According to r2SCAN, orthorhombic Sc<sub>3</sub>ON<sub>2</sub> (Immm) has a G of 157 GPa and a modulus of elasticity of 376 GPa.

According to HSE06, orthorhombic Ni<sub>3</sub>InBi (Pnma) has an atomic volume of 15.6 A^3/atom.

At the r2SCAN level, Ir5ZnAl3Si (C2/m) shows a calculated band gap E<sub>g</sub> of 0.00 eV.

Measurements on Tl2O (R-3m) find a volume of 22.51 Å³/atom (diffraction). According to r2SCAN, orthorhombic thallous oxide (Immm) has an atomic volume of 27.7 A^3/atom.

At the HSE06 level, Sr2AlNbO6 (Fm-3m) shows a calculated direct band gap of 4.52 eV and a calculated band gap including spin-orbit coupling of 4.48 eV.

According to r²SCAN+rVV10, tetragonal KZr<sub>2</sub>OTe<sub>2</sub> (P4/mmm) has a G of 21 GPa and a modulus of elasticity of 55 GPa.

At the r2SCAN level, Re4TcC3 (Cmcm) shows a ΔH<sub>f</sub> of 0.07 eV per atom.

At the r2SCAN level, tetragonal CsLaIr<sub>4</sub>Ge<sub>2</sub>Si<sub>2</sub> (P4mm) shows a ΔH<sub>f</sub> of -0.70 eV per atom.

According to r²SCAN+rVV10, trigonal Cs<sub>4</sub>Zr<sub>5</sub>O<sub>12</sub> (P-3m1) has a mean specific surface energy of the Wulff polyhedron of 0.54 J m⁻², a surface area fraction of the dominant form on the equilibrium crystal shape of 46 %, a degree of flatness of the equilibrium particle shape of 2.01, a degree of elongation of the equilibrium particle shape of 1, an equilibrium morphology sphericity of 0.80 and a formation energy ΔE<sub>f</sub> for a 5 nm crystallite of -3.062 eV per atom.

According to PBEsol, orthorhombic ScMoGe (Pnma) has a ρ(300 K) for 8 nm × 8 nm wire of 36.7 μΩ cm.

At the r²SCAN+rVV10 level, Rb2SrTaO3N (Pc) shows a D<sub>calc</sub> of 6.09 g/cc, a decomposition energy (negative if stable) of 98 meV/atom and an energy of cohesion of 5.33 eV per atom.

At the r2SCAN level, a neutral Si vacancy defect in trigonal SiAsH (P3m1) (Si-rich) shows an E<sub>f</sub> of 2.22 eV.